Task: estimate the HSE06 hybrid DFT result for Hf2CrN3 (Immm) (-1.5% biaxial strain in the (001) plane).
Answer: calculated band gap 0.00 eV

Q: What does r2SCAN+SOC give for Ba2MgIn3 (Cm) (-1.5% biaxial strain in the (001) plane)?
A: The calculated band gap is 0.00 eV.

Task: estimate the HSE06 hybrid DFT result for Be1 P1 Sb3 Si2 Zn1 (P1).
Answer: calculated band gap 1.20 eV

Q: What does HSE06 hybrid DFT give for Au1 Ca2 Sb1 (Fm-3m) (lattice parameters set to Sr$_2$AuSb values)?
A: The calculated band gap is 0.26 eV.

Task: estimate the HSE06 hybrid DFT result for Ba2 Mn1 O8 Re1 Sr1 (R3m) (remark: doubtful).
Answer: calculated band gap 0.76 eV

Q: What does GW (G₀W₀@PBE) give for half-Heusler LiMgSb (F-43m)?
A: The calculated band gap is 1.78 eV.

Q: What does r2SCAN+rVV10 give for C2 Co4 La1 Ni2 Sc1 (I4/mmm)?
A: The calculated band gap is 0.00 eV.

Q: What does HSE06 hybrid DFT give for Cd5 Pb1 Se6 (R3)?
A: The calculated band gap is 1.27 eV.

Task: estimate the HSE06 hybrid DFT result for Co1 La1 (Cmcm).
Answer: calculated band gap 0.00 eV

Task: estimate the SCAN result for Ca2BiSb2 (Immm) (+2.4% biaxial strain in the (100) plane).
Answer: calculated band gap 0.00 eV

Q: What does HSE06 hybrid DFT give for Se6 Sn1 Ti1 Zr1 (R3) (lattice parameters set to HfZrSnSe$_6$ values)?
A: The calculated band gap is 0.50 eV.

Q: What does HISS give for ordered In$_{0.8}$Ga$_{0.2}$As (Imm2)?
A: The calculated band gap is 0.80 eV.
Experiment gives In0.8Ga0.2As (alloy, zinc blende, F-43m) a band gap of 0.55 eV (film, 77 K, photoluminescence).

Q: What does TASK give for As1 In3 P2 (Cm)?
A: The calculated band gap is 1.25 eV.

Task: estimate the DD-r2SCANH+SOC result for RbBaBO3 (C2/m).
Answer: calculated band gap 6.60 eV

Task: estimate the DFT-LDA result for Mg1 Pd6 Ta1 (P4/mmm).
Answer: calculated band gap 0.00 eV

Task: estimate the MS1 result for Au1 Pd1 Pt1 Sn2 (P3m1) (lattice parameters set to PdAuNiSn$_2$ values).
Answer: calculated band gap 0.00 eV

Q: What does optB88-vdW give for La1 Se3 Y1 (Pnma)?
A: The calculated band gap is 1.79 eV.

Q: What does HSE06 hybrid DFT give for Cl4 Cu2 Fe1 (I-42m)?
A: The calculated band gap is 2.94 eV.

Q: What does HISS+SOC give for S2 Zr1 (R-3m)?
A: The calculated band gap is 1.93 eV.
Experiment gives S2 Zr1 (1T, P-3m1) a band gap of 1.68 eV.

Task: estimate the B1WC result for S3 Se3 Sn2 Ti1 (P3m1).
Answer: calculated band gap 1.04 eV

Task: estimate the HISS result for stannite-type Cu$_2$ZnGeTe$_4$ (-4.5% uniaxial deformation along [110], cell otherwise fixed).
Answer: calculated band gap 0.47 eV

Q: What does AM05 give for Cd1 O3 Sn1 (Cmcm)?
A: The calculated band gap is 0.64 eV.
As measured, Cd1 O3 Sn1 (Pnma) has a band gap of 3.0 eV (powder).

Q: What does HSE06 hybrid DFT give for Ba1 S3 Si1 (C2/m)?
A: The calculated band gap is 3.92 eV.

Q: What does DFT-LDA give for F1 I1 O2 (Cc) (biaxially strained by +1% in the (010) plane)?
A: The calculated band gap is 2.47 eV.

Q: What does HSE06 hybrid DFT give for Ag2 Ba1 F8 (I422)?
A: The calculated band gap is 3.81 eV.

Q: What does LAK give for ordered ZnS$_{0.5}$Se$_{0.5}$ (P-4m2)?
A: The calculated band gap is 2.45 eV.

Q: What does DFT-LDA give for Cl4 Rb2 Zn1 (I4/mmm)?
A: The calculated band gap is 3.07 eV.

Q: What does BLYP give for Br1 Li6 O5 P1 (F-43m)?
A: The calculated band gap is 5.60 eV.

Task: estimate the GGA-PBEsol result for MgCd3SeTe3 (C2) (on the lattice of MgMn3SeTe3).
Answer: calculated band gap 0.94 eV

Task: estimate the MN12-SX result for NbNi2 (Cmcm).
Answer: calculated band gap 0.00 eV

Task: estimate the SCAN+rVV10 result for K1 Mg1 P1 (P4/nmm).
Answer: calculated band gap 2.32 eV

Task: estimate the DFT-LDA result for MgZn2SbAs (C2/m).
Answer: calculated band gap 0.00 eV